Calculated properties

* AuAg2MnS4 in I-42m, +1% biaxial strain in the (001) plane: HSE DOS near EF (about ±0.2 eV) 0.324 states/eV per atom, electron spin polarization in an energy window around EF 76.98 %, largest local spin magnetic moment μ_spin 3.797 μ_B
* Fr2AsOF5 in I4mm: r²SCAN+D3(BJ) ε∞ (isotropic average) 2.169, n∞ (orientational average) 1.473, birefringence (ne − no) 0.002
* PbAgTeF in P4/nmm: r²SCAN (remark: without LO-TO splitting) ω_max(Γ) 230 cm-1
* Sr2Au3Ga in Pmm2: PET-OMAD-S (machine-learned potential) lowest zone-center optical phonon frequency (negative if imaginary) 48.38 cm-1
* GeSn2Se2Te in P3m1: r²SCAN density 5.842 g/cm^3, mean distance to the closest neighbouring atom 2.837 Å, lattice parameter a 4.213 Å, c-axis lattice parameter 11.02 Å, mean bond length between the Ge site and its 6 nearest neighbours 2.998 Å
* GaV2N in R-3m: r²SCAN+D3(BJ)-ATM ΔHf -0.81 eV per atom
* InAl4BP6 in P3m1: SevenNet-0 (machine-learned potential) isotropic shear modulus μ (Hill approximation) 23.88 GPa, E_VRH 65.14 GPa, elastic tensor component C11 113.4 GPa, elastic tensor component C12 59.25 GPa, elastic tensor component C13 53.92 GPa, elastic tensor component C33 163.9 GPa
* AlNaSbH in P6_3mc: PET-OMat-S (machine-learned potential) ΔHf -0.27 eV per atom
* zirconium monosulfide in P4/nmm: HSE average volume per atom 17.7 Å³ per atom [measured: volume 19.88 Å³/atom (diffraction)]
* strontium dioxide in Immm, on the lattice of CaO2: HSE computed band gap 4.40 eV
* HfCl2IBr in Pc: LDA (remark: doubtful) electron effective mass 1.70 m_e
* LaZrPd2Sb2 in P-3m1: MACE-MPA-0 (machine-learned potential) isotropic shear modulus μ (Hill approximation) 37.96 GPa, E_VRH 100.6 GPa, elastic tensor component C11 175.1 GPa, elastic tensor component C12 78.45 GPa, elastic tensor component C13 67.93 GPa, elastic tensor component C33 110.5 GPa
* IrMn2Ge in P4/mmm: GGA-PBEsol ΔHf -0.16 eV per atom
* Zn2Rb2OSe2 in C2/m, -2% uniaxial strain along [100]: PET-OMat-S+D3(BJ) (machine-learned potential) strain-induced change in total energy 2.512 meV atom⁻¹, uniaxial stress σ (positive in tension) -1.706 GPa
* Zr2NiSi2 in Immm: r²SCAN (remark: without LO-TO splitting) ω_max(Γ) 387 cm-1
* WZn2MgAs4 in I-42m: LDA (remark: doubtful: it includes the strain energy of another functional's geometry) ΔHf 0.08 eV per atom